Ba2LuTaO6 [Fm-3m] / DD-r2SCANH with spin-orbit coupling / calculated energy gap 5.89 eV
lutetium bismuth selenide (LuBiSe₃) [Cmc2₁, #36] / r2SCAN+rVV10 / ρ 7.41 g/cm^3 / atomisation energy per atom 4.25 eV/atom
intermetallic Li₅Tl₂ [R3̄m, #166] / DFT (PBE) / average volume per atom 18.9 Å^3/atom; vs expt.: volume 18.71 Å³/atom (diffraction)
intermetallic NiBe₅ [F4̄3m, #216], spin polarisation off / r2SCAN meta-GGA / compression modulus 149 GPa